DFT results

According to r2SCAN+U, FeO (space group Immm) (remark: the magnetic order is undecided) has a magnetic moment per atom of 0.00 μ_B/atom. According to hybrid DFT (HSE06), Si₃H₈O(OH)₂ (space group P1) has a calculated direct band gap of 7.01 eV. At the r2SCAN+U level, FeMoO₄ (space group I-4m2) shows a calculated direct band gap of 2.06 eV. At the hybrid DFT (HSE06) level, NaLi₂NbO₄ (space group I-42m) shows a calculated direct band gap of 6.75 eV, a ρ of 3.30 g/cm3 and a formation energy ΔEcp relative to the most competing phases of 31 meV/atom. According to vdW-DF-cx, orthorhombic TlBr has a calculated energy band gap of 1.93 eV. In the lab, TlBr (Pm-3m) shows a band gap of 2.68 eV. According to r2SCAN+U, Sr2FeRuO6 (space group C2/m) has a magnetic moment per atom of 0.00 μ_B/atom. According to r2SCAN+rVV10, K₂MgSiS₄ (space group I-4) has a formation energy from the elements of -1.36 eV atom⁻¹. At the DD-r2SCANH with spin-orbit coupling level, ordered K₀.₅Li₁.₅Te (space group P4/nmm) shows a difference between the lowest direct and fundamental band gaps (E_dir − Eg) in DD-r2SCANH of 0.00 eV.